Calculated properties

monoclinic CaBiSe2Br (C2/m, #12), -0.75% biaxial strain parallel to (001) by r2SCAN meta-GGA => electron effective mass 0.32 electron masses
C6Br6 (P21/c) by B3PW91 => calculated smallest direct gap 4.053 eV
monoclinic Al4PAsBiSb (Pm, #6) by PET-MAD-S 1.6 (machine-learned potential) => bulk modulus 58 GPa
LaSc6AlN8 (C2/m) by DFT (PBEsol) => calculated band gap 0.00 eV
orthorhombic C13H6F3I2N (P212121, #19), 2 GPa by DFT-LDA => hole mass (harmonic mean over directions) 1.307 m_e
cubic TiRh7 (Fm-3m, #225), +2% biaxial strain parallel to (110) by SevenNet-l3i5 (machine-learned potential) => energy relative to the unstrained cell 14.14 meV/atom, mean in-plane stress, positive in tension 7.679 GPa
rhombohedral zinc fluorozirconate (ZnZrF6) (R-3m, #166), with the lattice vectors of CdZrF6 by HSE06 hybrid DFT => calculated band gap 8.13 eV
cubic TiRuFeAl (F-43m, #216) by r2SCAN meta-GGA => formation energy -0.55 eV per atom
monoclinic GeMoSe3Te (Pm, #6) by HSE06 hybrid DFT => density of states within about 0.2 eV of the Fermi level 0.270 states/eV per atom
orthorhombic Ga2BPAs2 (Imm2, #44), +3% equibiaxial strain in (001), other strain components zero by r2SCAN meta-GGA => hole mass (harmonic mean over directions) 0.167 m_e, energy relative to the unstrained cell 20.96 meV/atom, mean in-plane stress, positive in tension 5.645 GPa
monoclinic Nb2TaSiGe5 (C2, #5), -1.2% biaxial strain parallel to (001) by HSE03+SOC (remark: doubtful) => density of states within about 0.2 eV of the Fermi level 0.330 states/eV per atom
orthorhombic NaCa2Ga4 (Immm, #71), -2.25% equibiaxial strain in (100), other strain components zero by r2SCAN meta-GGA => mean distance to the nearest neighbour 2.744 Å, shortest distance from Ca to its first shell of neighbours 3.059 Å, longest distance from Ca to its first shell of neighbours 3.940 Å
Mg4PdPt2 (R-3m) by r2SCAN meta-GGA => density of states within about 0.2 eV of the Fermi level 0.303 states/eV per atom, shear modulus (Hill average) 39.87 GPa, Young's modulus (Hill average) 105.1 GPa, elastic constant C11 155.1 GPa, elastic constant C12 76.83 GPa, elastic constant C13 65.30 GPa
tetragonal UIrGa5 (P4/mmm, #123), +1.5% uniaxial deformation along [100] by DFT-LDA => density of states within about 0.2 eV of the Fermi level 0.631 states/eV per atom
tetragonal AuCu2Li (I-4m2, #119), +2.4% equibiaxial strain in (110), other strain components zero by HSE06 hybrid DFT => calculated band gap 0.00 eV
tetragonal LaFe4Al8 (I4/mmm, #139), -0.75% biaxial strain parallel to (001) by DFT (PBEsol) => strain normal to the (001) plane 0.292 %
orthorhombic YCu (Cmcm, #63), with the lattice vectors of YAu by PET-OMat-S (machine-learned potential) => bulk modulus 41 GPa; vs experiment: unstrained YCu (Pm-3m): bulk modulus 70.5 GPa (single crystal, from single-crystal elastic constants)
tetragonal Ni3Au2Zn3 (P-4m2, #115), +0.75% uniaxial deformation along [001] by revTPSS => density of states within about 0.2 eV of the Fermi level 0.380 states/eV per atom, energy relative to the unstrained cell 0.013 meV/atom, uniaxial stress, positive in tension 0.808 GPa
monoclinic bismuth tribromide (BiBr3) (P21/c, #14), uniaxial ε_[010] = +1%, ε_⊥ = 0 by PBE0@PBE => calculated band gap 4.12 eV
cubic Y3TiN (Pm-3m, #221) by r2SCAN meta-GGA => bulk modulus 10 GPa
tetragonal Sc5In4Ge (P4/mmm, #123), -3% biaxial strain parallel to (110) by r2SCAN meta-GGA => calculated band gap 0.00 eV
Zn3PdGa2Al3 (P-62m) by HSE06 hybrid DFT => formation energy -0.19 eV per atom
monoclinic Ca2LaBiO6 (C2/m, #12) by G0W0+BSE (remark: doubtful) => binding energy of the lowest direct exciton 0.770 eV, refractive index at 589 nm with excitons 2.104
orthorhombic BT2 (BaTi2O5) (Pnma, #62), uniaxial ε_[010] = +1.6%, ε_⊥ = 0 by r2SCAN meta-GGA => calculated band gap 3.23 eV; vs experiment: unstrained BaTi2O5 (C2): band gap 3.4 eV (single crystal, optical absorption edge)
rhombohedral Mn4GaGe3 (R3, #146), +1.2% biaxial strain parallel to (10-10) by DFT (PBEsol) => density of states within about 0.2 eV of the Fermi level 0.774 states/eV per atom, spin polarisation near the Fermi level 15.55 %, largest spin moment on one atom 1.826 μB, energy relative to the unstrained cell 2.068 meV/atom, mean in-plane stress, positive in tension 2.626 GPa
rhombohedral HfAuF6 (R-3, #148) by DFT (PBEsol) (remark: doubtful: it relaxed to a cell whose proportions differ from the given one's by over 8%) => density of states within about 0.2 eV of the Fermi level 0.886 states/eV per atom
tetragonal WOs2Ni (P4/mmm, #123) by HSE06 hybrid DFT (remark: doubtful: it includes the strain energy of another functional's geometry) => formation energy 0.05 eV per atom
orthorhombic ScTe2 (Immm, #71), +0.5% uniaxial deformation along [010] by DFT (PBEsol) => density of states within about 0.2 eV of the Fermi level 0.359 states/eV per atom, uniaxial stress, positive in tension 0.655 GPa
hexagonal Mo3VS8 (P-6m2, #187), -0.75% biaxial strain parallel to (0001) by MS-B86bl => density of states within about 0.4 eV of the Fermi level 0.100 states/eV per atom, spin polarisation near the Fermi level -42.81 %, largest spin moment on one atom 0.952 μB
rhombohedral Sb2Se2Te (R-3m, #166), +2% uniaxial deformation along [11-20] by HSE06+D3 => lattice constant a 4.092 Å, lattice constant c 29.49 Å, density 6.088 g/cm³, mean distance to the nearest neighbour 2.847 Å, shortest distance from Te to its first shell of neighbours 3.130 Å, longest distance from Te to its first shell of neighbours 3.136 Å; vs experiment: unstrained Sb2Se2Te (hexagonal, R-3m): a = 4.12, c = 29.5 Å (single crystal, approximate, end of single-phase solid solution range)
hexagonal La3FeInS7 (P63, #173) by DFT (PBEsol) (remark: not the ground state) => volume 22.6 Å³ per atom; vs experiment: volume 23.27 Å³/atom (173 K, diffraction)
rhombohedral Au6Al (R-3, #148) by DFT (PBEsol) => reflectance at 589 nm 73.70 %, extinction coefficient at 589 nm 3.407, extinction coefficient at 193 nm 1.651